DFT results

| Formula | Space group | Case | experimental value | Theory | Remark | Result |
|---|---|---|---|---|---|---|
| NbWVO₉ | No. 156 | - | - | optB86b-vdW | - | density of states within about 0.4 eV of the Fermi energy 0.544 states/eV per atom; largest local magnetic moment (spin contribution) 0.001 μB |
| CdNSe3 | R-3 | - | - | r2SCAN | - | density of states within about 0.4 eV of the Fermi energy 0.195 states/eV per atom |
| TaIrNiAl | No. 160 | - | - | PBEsol | - | density of states within about 0.4 eV of the Fermi energy 0.693 states/eV per atom; ω_max(Γ) of the simulation cell 321.1 cm-1 |
| B₅N₃P₂ | No. 8 | - | - | TPSS | - | density of states within about 0.4 eV of the Fermi energy 0.134 states/eV per atom |
| Pd5Co | P4/mmm | on the lattice of Rh5Co | - | PBEsol | - | density of states within about 0.4 eV of the Fermi energy 1.323 states/eV per atom; ω_max(Γ) of the simulation cell 291.4 cm-1; largest local magnetic moment (spin contribution) 1.992 μB |
| CrFePt2Pd2Cu2 | C222 | - | - | PBEsol | not the ground state | density of states within about 0.4 eV of the Fermi energy 0.750 states/eV per atom; spin polarization near the Fermi level 20.18 %; arithmetic mean of the Voigt and Reuss shear moduli 85.46 GPa; E_VRH 225.3 GPa; ω_max(Γ) of the simulation cell 258.3 cm-1; largest local magnetic moment (spin contribution) 3.175 μB |
| NbPt₅ | No. 10 | - | - | r2SCAN+SOC | - | density of states within about 0.4 eV of the Fermi energy 0.724 states/eV per atom |
| HfMn₃CuZn | No. 160 | - | - | HSE06 | - | density of states within about 0.4 eV of the Fermi energy 0.603 states/eV per atom; ω_max(Γ) of the simulation cell 352.8 cm-1; ΔH_mix relative to HfCu₄Zn (F4̄3m) and HfMn₄Zn (F4̄3m) 22.37 meV per atom |
| CoIrGe₂ | No. 31 | - | - | r2SCAN | - | density of states within about 0.4 eV of the Fermi energy 0.693 states/eV per atom; ω_max(Γ) of the simulation cell 286.7 cm-1; ΔH_mix relative to CoGe (Pnma) and IrGe (Pnma) 11.90 meV per atom |
| MgZnY4Sc2N2 | I4/mmm | - | - | r2SCAN | - | density of states within about 0.4 eV of the Fermi energy 0.586 states/eV per atom; ω_max(Γ) of the simulation cell 496.0 cm-1 |
| Nb₂NiAl₈ | No. 123 | - | - | optPBE-vdW | - | density of states within about 0.4 eV of the Fermi energy 0.548 states/eV per atom |
| Cd₃In₂GaBi₃S₃ | No. 8 | - | - | PBEsol | - | density of states within about 0.4 eV of the Fermi energy 0.101 states/eV per atom |
| Ga₂Al₃O₈ | No. 12 | (010) biaxial strain, ε = -1% | - | PBEsol | - | density of states within about 0.4 eV of the Fermi energy 0.369 states/eV per atom; energy difference ΔE with respect to the unstrained lattice 2.040 meV per atom; average in-plane stress (tensile positive) -3.512 GPa |
| ordered SrMo₀.₅W₀.₅O₃ | No. 2 | - | - | r2SCAN | - | density of states within about 0.4 eV of the Fermi energy 0.358 states/eV per atom; ω_max(Γ) of the simulation cell 716.9 cm-1 |
| HfMoSn₂S₈ | No. 12 | - | - | TM | - | density of states within about 0.4 eV of the Fermi energy 0.450 states/eV per atom |
| Hf₈CuRuRh₂ | No. 139 | - | - | r2SCAN | - | density of states within about 0.4 eV of the Fermi energy 0.704 states/eV per atom |
| ordered Ba₄GeAs₀.₅P₀.₅ | No. 139 | - | - | r2SCAN | - | density of states within about 0.4 eV of the Fermi energy 0.525 states/eV per atom; ω_max(Γ) of the simulation cell 172.4 cm-1; ΔH_mix relative to Ba₄GeP (P4/mmm) and Ba₄GeAs (P4/mmm) 0.394 meV per atom |
| Ti₆Nb₂VZn₃ | No. 65 | - | - | r2SCAN | - | density of states within about 0.4 eV of the Fermi energy 1.258 states/eV per atom; ω_max(Γ) of the simulation cell 259.6 cm-1; ΔH_mix relative to Ti₂VZn (P4/mmm) and Ti₂NbZn (P4/mmm) 9.267 meV per atom |
| Sr₄Rh₄PbSi₃ | No. 107 | - | - | LDA | - | density of states within about 0.4 eV of the Fermi energy 0.556 states/eV per atom |
| Bi₂O₂Te | No. 139 | - | - | PBEsol | doubtful: it relaxed to a cell whose proportions differ from the given one's by over 8% | density of states within about 0.4 eV of the Fermi energy 0.083 states/eV per atom |
| Sr₂Au₄ZnAgAl₄ | No. 12 | - | - | r2SCAN | - | density of states within about 0.4 eV of the Fermi energy 0.295 states/eV per atom; ω_max(Γ) of the simulation cell 299.7 cm-1; ΔH_mix relative to SrAu₂AgAl₂ (P3̄m1) and SrAu₂ZnAl₂ (P3̄m1) -4.567 meV per atom |
| Ti₃C₂Ge MAX phase | - | (0001) biaxial strain, ε = -0.8% | - | AM05 | - | density of states within about 0.4 eV of the Fermi energy 0.316 states/eV per atom |
| PtAu₂Cu₉ | No. 164 | - | - | PBEsol | - | density of states within about 0.4 eV of the Fermi energy 0.272 states/eV per atom; arithmetic mean of the Voigt and Reuss shear moduli 68.05 GPa; E_VRH 181.4 GPa; C11 291.9 GPa; C12 136.0 GPa; C13 116.2 GPa |
| TbMn₂Si₂ | No. 139 | - | ordered moment = 8.9 μB (for Tb, at 4.2 K, by neutron diffraction, on a powder) | PBEsol+SOC | not the ground state | density of states within about 0.4 eV of the Fermi energy 1.577 states/eV per atom; largest local magnetic moment (spin contribution) 5.735 μB; maximum magnitude of the site-projected orbital moment 1.592 μB |